2H-Si0.5Ge0.5 by GFN1-xTB (tight binding) → total energy per atom referenced to the zinc-blende (B3) structure 12.49 meV/atom
ordered Mg0.25Cd0.75Te (Pmm2) by DFT (PBEsol) (remark: doubtful) → ε∞ (isotropic average) 7.830, zero-frequency electronic refractive index (directional average) 2.798
Co5Al (Cmmm) by EAM (force field) → GH 45.73 GPa, aggregate Young's modulus Y (VRH) 124.0 GPa, ν_VRH 0.356, vL (polycrystal) 5.240 km s⁻¹, vt (polycrystal) 2.478 km s⁻¹, Debye temperature from elastic constants 363.1 K
CuPd (P-6m2) by RPA@r2SCAN → enthalpy of formation -0.11 eV atom⁻¹; vs lab value: CuPd (Pm-3m): formation enthalpy = -25.3 kJ/mol
Ru7Ir (P-6m2) by PET-OMAD-S (machine-learned potential) → wavenumber of the lowest-lying optical phonon at the Brillouin zone centre (negative if imaginary) 67.30 cm^-1
Zn2Hg3STe4 (Cm) by MACE-MPA-0 (machine-learned potential) → GH 16.12 GPa, aggregate Young's modulus Y (VRH) 42.42 GPa, ω_max(Γ) of the simulation cell 249.9 cm^-1, ν_VRH 0.316, vL (polycrystal) 2.998 km s⁻¹, vt (polycrystal) 1.556 km s⁻¹
HfZrO4 (Pmmn), +0.75% shear strain between [010] and [100] by DFT (PBEsol) → theoretical E_gap 4.16 eV
AuIrO2 (P6_3/mmc) by DFT (PBEsol) → wavenumber of the lowest-lying optical phonon at the Brillouin zone centre (negative if imaginary) 34.12 cm^-1